When MgCo₄Sn₆ (I-42m) is calculated with GGA-PBEsol, the formation energy is -0.20 eV per atom.
We ran LAK on ScIr2Ga4 (R-3m) and found that its density of states within about 0.4 eV of the Fermi level is 0.386 states/eV per atom.
We ran r2SCAN+rVV10 on LaPdCuSn₂ (P4/nmm) and found that its formation energy is -0.71 eV per atom.
We ran r²SCAN on AuTe₂Cl (Cm) and found that its lattice constant a is 12.55 Å, its lattice constant b is 4.002 Å, its lattice constant c is 4.804 Å, its density is 6.975 g/cm³, its mean distance to the nearest neighbour is 2.706 Å and its β of the conventional cell is 105.7 °.
When substitutional N on the C site (NC) in LaMo₂Si₂C (P4/mmm) (25% N doping) is calculated with GGA-PBEsol, the density of states within about 0.4 eV of the Fermi level is 0.525 states/eV per atom.
We ran r²SCAN on a neutral P interstitial (Pᵢ) in Na₃Ca₃AlP₄ (P6₃mc) (44-atom host supercell) and found that its net spin moment of the cell is 1 μB and its largest spin moment on one atom is 0.258 μB.
When Hf2VS4Se2 (P-3m1) is calculated with PBEsol+DMFT, the largest lasting moment of a d shell in the paramagnet is 0.890 μB and the largest instantaneous moment of a d shell is 1.967 μB.
When substitutional K on the Sr site (KSr) in strontium scandate (Cmcm) (sublattice concentration 1/6) is calculated with r²SCAN, the net spin moment of the cell is 1 μB and the largest spin moment on one atom is 0.391 μB.
We ran OFR2 on P substituting for As in BaInAs (Pnma) (12.5% P) and found that its density of states within about 0.4 eV of the Fermi level is 0.195 states/eV per atom.
We ran r²SCAN on the (110) facet of TaWMo₂ (P4/mmm) (4.5 Å thick film) and found that its mean distance to the nearest neighbour is 2.590 Å, its distance between the film's outermost nuclei is 2.138 Å and its shortest distance between two atoms is 2.560 Å.
When substitutional Cl on the O site (ClO) in kusachiite (copper bismuth oxide) (sublattice concentration 1/16) is calculated with HISS (remark: not the ground state; doubtful), the calculated widest gap near the Fermi level is 1.262 eV. When undoped Bi2CuO4 (P4/ncc) is measured, the band gap is 1.75 eV.
When the (0001) facet of Mn₂Ga₂Sn (P-3m1) (5.0 Å thick film) is calculated with vdW-DF-C09, the net magnetic moment is 1.40 μB per atom.
When a two-dimensional (2D) nanosheet of BiSbSe₂Te (P2₁/m) (thickness 1 layer) is calculated with TM, the calculated band gap is 1.05 eV. In experiments on bulk BiSbSe2Te (alloy, R-3m), the band gap is 0.16 eV (300 K, onset of infrared transmittance).
We ran GGA-PBEsol on Sr2AlGeP (P21/m) and found that its shear modulus (Hill average) is 21.43 GPa, its Young's modulus (Hill average) is 53.43 GPa, its Poisson's ratio (Hill average) is 0.247, its longitudinal speed of sound in a polycrystal is 4.171 km/s, its transverse speed of sound in a polycrystal is 2.419 km/s and its elastic Debye temperature is 264.0 K.
We ran r²SCAN on substitutional Ge on the B site (GeB) in rubidium tetracyanoborate (I4₁/a) (sublattice concentration 1/4) and found that its net spin moment of the cell is 1 μB.
When a two-dimensional (2D) nanosheet of Ta₂Pt₃S₂Se₈ (C2/m) (number of layers: 2) is calculated with rVV10, the cleavage energy is 0.50 J/m².
We ran PET-MAD-S 1.6 (machine-learned potential) on the (10-10) facet of HgBi₂ (P-3m1) (3.9 Å thick film) and found that its surface energy is 0.33 J/m².
We ran revTPSS on a neutral Ru interstitial (Ruᵢ) in RuAgSn₄ (Fmmm) (24-atom simulation cell, with respect to the elemental phases) (remark: doubtful: it includes the strain energy of another functional's geometry) and found that its formation energy is 0.41 eV.
We ran r²SCAN on substitutional Li on the Cd site (LiCd) (site 7 of 7) in Cd₇Se₅Te₂ (R3m) (sublattice concentration 1/21) and found that its calculated gap between filled and empty levels is 0.000 eV.
When a neutral Ti vacancy (14-fold site) in Ti3Pt4Si4 (C2/m) (33-atom cell, from the pure elements) is calculated with PET-OMAD-S (machine-learned potential), the formation energy is 1.58 eV.
When Zn₇S₃Te₂Se₂ (Imm2) is calculated with GGA-PBEsol, the formation energy is -0.62 eV per atom.
We ran LDA on a neutral O interstitial (Oᵢ) in Sc₂BiO (P4/nmm) (32-atom host supercell) and found that its density of states within about 0.4 eV of the Fermi level is 0.417 states/eV per atom.
We ran HSE on the (100) facet of orthorhombic perovskite SrNbO₃ (11.3 Å thick film) and found that its work function is 2.71 eV.
When the (110) facet of L-Mg₂NF (4.4 Å thick film) is calculated with GGA-PBEsol, the electron affinity is 4.25 eV.